Computed values

rMS-RPBEl run on (100) GeSiC2 surface in Ama2, 7.9 Å slab finished: CBM depth below vacuum = 4.46 eV
r2SCAN+rVV10 run on (001) Pb2RuBiO6 surface in P21/c, 16.6 Å slab (remark: not the ground state) finished: CBM depth below vacuum = 4.14 eV
DFT-PBEsol run on (100) Na2AgPO4 surface in I-42m, 9.6 Å slab finished: CBM depth below vacuum = 3.50 eV
r2SCAN+D3(BJ) run on MoSeTe in Pnnm, 2D sheet, layer count 2 finished: CBM depth below vacuum = 3.87 eV
rev-vdW-DF2 run on Al5P4Sb in I-4, (100) surface, 4.4 Å film finished: CBM depth below vacuum = 5.05 eV
DFT-HSE06 run on LiCeCu2P2, slab model of the (11-20) surface, roughly 8 Å in thickness, outermost Ce sites occupied by Y (remark: doubtful) finished: CBM depth below vacuum = 3.53 eV
DFT-r2SCAN run on (110) Tl2Cu2GeTe4 surface in Fmm2, 12.4 Å slab finished: CBM depth below vacuum = 4.27 eV
HISS run on (001) Ba2CuP2O8 surface in C2/m, 6.6 Å slab (remark: not the ground state) finished: CBM depth below vacuum = 2.64 eV
rev-vdW-DF2 run on 2H-WS2 in P63/mmc, 2D sheet, 1-layer finished: CBM depth below vacuum = 4.01 eV [experiment: WS2 (R3m): electron affinity 3.62 eV (film, 1 layer, inverse photoemission with UPS)]
DFT-PBEsol run on CdHgS2, slab model of the (100) surface, roughly 10 Å in thickness, corresponding to a {110} face of the cubic parent finished: CBM depth below vacuum = 4.76 eV
DFT-r2SCAN run on (010) Mg6SSe5 surface in C2/m, 5.7 Å slab finished: CBM depth below vacuum = 4.02 eV
DFT-PBEsol run on RbZnI3 in C2/m, (001) surface, 17.5 Å film finished: CBM depth below vacuum = 2.61 eV
MS1 run on AgBi2Se3Cl in P21/m, (010) surface, 6.1 Å film finished: CBM depth below vacuum = 4.07 eV
DFT-r2SCAN run on (11-20) SnGeSeTe surface in R3m, 4.2 Å slab finished: CBM depth below vacuum = 3.85 eV
r2SCAN+SOC run on GaAl2P2Sb in I-4m2, (100) surface, 4.0 Å film finished: CBM depth below vacuum = 3.49 eV
rSCAN run on BeZnTe2 in Pna21, (010) surface, 12.4 Å film finished: CBM depth below vacuum = 3.17 eV
SOGGA run on Sr2La2O5 in Cmce, (001) surface, 10.2 Å film finished: CBM depth below vacuum = 1.30 eV
DFT (LDA) run on PbCd4Te5 in Imm2, (100) surface, 4.6 Å film finished: CBM depth below vacuum = 3.77 eV
DFT-PBEsol run on (11-20) InGaF6 surface in R-3, 10.3 Å slab finished: CBM depth below vacuum = 6.48 eV
PBEsol+D3(BJ) run on (11-20) LaAuAsH surface in P3m1, 13.0 Å slab finished: CBM depth below vacuum = 3.83 eV
DFT-r2SCAN run on (100) HgZn4S4Se surface in Imm2, 5.8 Å slab finished: CBM depth below vacuum = 3.91 eV
HSEsol run on (100) Ag3BrI2 surface in Imm2, 11.3 Å slab finished: CBM depth below vacuum = 4.07 eV
DFT-PBEsol run on (010) Ge2Sb2SeTe4 surface in Cm, 11.8 Å slab finished: CBM depth below vacuum = 4.09 eV
DFT-HSE06 run on (001) MgNb2S4 surface in Pnnm, 5.0 Å slab (remark: doubtful) finished: CBM depth below vacuum = 4.38 eV
BEEF-vdW run on (001) wolframite-type FeWO4 surface, 7.4 Å slab finished: CBM depth below vacuum = 5.93 eV
optB88-vdW run on (11-20) Ga4AlN2P3 surface in R3m, 3.6 Å slab finished: CBM depth below vacuum = 3.60 eV
sX-LDA run on Ga2Al3AsSb4 in Cm, (010) surface, 6.4 Å film finished: CBM depth below vacuum = 4.92 eV
DFT-r2SCAN run on (010) Li2PbO3 surface in C2/c, 4.6 Å slab finished: CBM depth below vacuum = 4.11 eV
HSE12 run on (010) KCN surface in Cc, 6.5 Å slab finished: CBM depth below vacuum = 0.55 eV
DFT-r2SCAN run on (010) Cd2ZnTe3 surface in Cc, 13.5 Å slab finished: CBM depth below vacuum = 3.74 eV
DFT-r2SCAN run on (110) Cu2HgSiS2Se2 surface in Fmm2, 11.1 Å slab finished: CBM depth below vacuum = 5.37 eV
DFT-r2SCAN run on Cd2SiO4 in Fddd, (001) surface, 11.8 Å film finished: CBM depth below vacuum = 5.14 eV